Simulation summary

r2SCAN meta-GGA run on cubic Rh₄Sn₃Pb₅ [P4̄3m] finished: average volume per atom = 23.1 Å^3/atom
GFN1-xTB (tight binding) run on orthorhombic ordered InP₀.₈Sb₀.₂ [Imm2], -3.6% biaxial strain in the (100) plane finished: average volume per atom = 26.8 Å^3/atom
r²SCAN+D3(BJ)-ATM run on Nb6Cu3Ag [Amm2] finished: average volume per atom = 16.0 Å^3/atom
SevenNet-l3i5 (machine-learned potential) run on Pb2Ti3O8 [C2/m], +1% biaxial strain in the (010) plane finished: average volume per atom = 14.4 Å^3/atom
DFT (PBEsol) run on orthorhombic VWMo₂Si₈ [Pmmm] finished: average volume per atom = 13.1 Å^3/atom
DFT-LDA run on tetragonal Cs₂SnCl₄Br₂ [I4/mmm] finished: average volume per atom = 29.5 Å^3/atom
r2SCAN meta-GGA run on tetragonal WRuIr₂ [I4̄m2] finished: average volume per atom = 14.4 Å^3/atom
PET-OMat-S (machine-learned potential) run on trigonal RbAg₃Te₂ [P3̄m1] finished: average volume per atom = 38.6 Å^3/atom; vs lab value: RbAg3Te2 (C2/m): volume 28.47 Å³/atom (diffraction)
PET-OMat-S (machine-learned potential) run on rhombohedral Mg₆ZnO₇ [R3̄m], at 4 GPa finished: average volume per atom = 9.5 Å^3/atom
DFT-LDA run on rhombohedral ordered Sn₀.₁Ge₀.₃Si₀.₆ [R3m], +1.2% biaxial strain in the (0001) plane finished: average volume per atom = 22.3 Å^3/atom
DFT (PBEsol) run on BaBi2O6 [P-31m] finished: average volume per atom = 17.3 Å^3/atom
r2SCAN meta-GGA run on wurtzite ZnS [P6₃mc], +2% biaxial strain in the (10-10) plane finished: average volume per atom = 20.0 Å^3/atom; vs lab value: unstrained ZnS (P63mc): volume 19.81 Å³/atom (diffraction)